Calculated properties

[DFT-PBEsol] ordered W₀.₅Mo₀.₅O₃ (P4cc, No. 103), Nb substituting for W (NbW), 1/4 substitution (remark: doubtful: the moment doesn't fit the electron count, so bands are partly filled on this k-mesh): net spin moment of the cell = 0.532 μB, largest spin moment on one atom = 0.060 μB
[DFT (r2SCAN)] ordered Hf₀.₂Zr₀.₄Ti₀.₄N (Cm, No. 8), O substituting for N (ON) (next to 1 Hf, 1 Ti and 4 Zr), 1/15 substitution: substitution energy = -1.5 eV
[DFT (LDA)] Ti (Fm-3m), (001) surface, 6.2 Å film: computed band gap = 0.0 eV [lab value: bulk Ti (hexagonal): band gap 0 eV (a metal, no gap)]
[DFT-PBE] VW₂Si₆ (Immm, No. 71) (remark: doubtful: it includes the strain energy of another functional's geometry): formation energy = -0.4 eV/atom
[HSE06@PBE] tetragonal bismuth oxyiodide: computed smallest direct gap = 2.612 eV [lab value: smallest direct gap 1.94 eV (298 K, optical absorption)]
[DFT-PBE] ordered Si₀.₅Ge₀.₁₂₅Sn₀.₃₇₅ (Cm, No. 8), Sb substituting for Ge (SbGe), 1/4 substitution: substitution energy = 0.6 eV
[PBE+D3(BJ)] Sb₂SeTe₂ (R3m, No. 160), sheet, 1-layer slab (remark: doubtful): electron affinity = 4.0 eV
[PBE+D3(BJ)] NbSTe (R3m, No. 160), sheet, 3 ML: mean distance to the nearest neighbour = 2.571 Å, height between the outermost atoms = 15.93 Å, mean spacing of the layers = 6.271 Å
[rev-vdW-DF2] AlBN₂ (Cm, No. 8), O substituting for N (ON) (site 5 of 6), 1/18 substitution: substitution energy = -2.2 eV
[DFT-PBE] chalcopyrite copper gallium diselenide (remark: doubtful: it includes the strain energy of another functional's geometry): formation energy = -0.5 eV/atom [lab value: formation enthalpy -0.8203 eV/atom]
[MACE-MPA-0+D3(BJ) (machine-learned potential)] Sn₃SSe₅ (Cm, No. 8): bulk modulus = 28 GPa
[DFT (LDA)] germanium disulfide (P4₂/nmc, No. 137): volume = 21 Å³/atom [lab value: GeS2 (I-42d): volume 22.88 Å³/atom (diffraction)]